compound, space group, theory, volume [Å³/atom], measured
BCoMnO5, P2_1/c, r²SCAN+U, 8.4, -
AsO3Tl, R-3, r2SCAN meta-GGA, 16.8, -
HfMo2O5, P-1, r²SCAN+rVV10, 11.1, -
As2O3, Cc, HSE06+D3, 16.0, As2O3 (P21/c): volume 15.30 Å³/atom (diffraction)
Ga3LuO6, I4_1/acd, r2SCAN meta-GGA, 11.1, -
Ba2GaO6Sb, Fm-3m, r2SCAN meta-GGA, 13.1, -
FeGeNi, Cmcm, r2SCAN meta-GGA, 12.1, -
Br2Cl2Re, Fdd2, r²SCAN+rVV10, 25.3, -
Ca3Fe2O18Se6, R-3c, r²SCAN+U, 14.2, -
FeInO3, R3m, r²SCAN+U, 11.8, "FeInO3 (P63/mmc): volume 11.67 Å³/atom (296 K, diffraction)"
Th5CdAs4, R-3m, r²SCAN+rVV10, 27.8, -
Cr2GeMn, P4/nmm, r2SCAN meta-GGA, 14.2, -
Ba2O3Tc, Immm, r2SCAN meta-GGA, 17.9, -
CeO4Tm2, I4/mmm, r²SCAN+U, 13.9, -
CoO6PSb, P2_1/c, r²SCAN+U+rVV10, 11.2, -
Y2GeTe4, P1, r²SCAN+rVV10, 32.5, -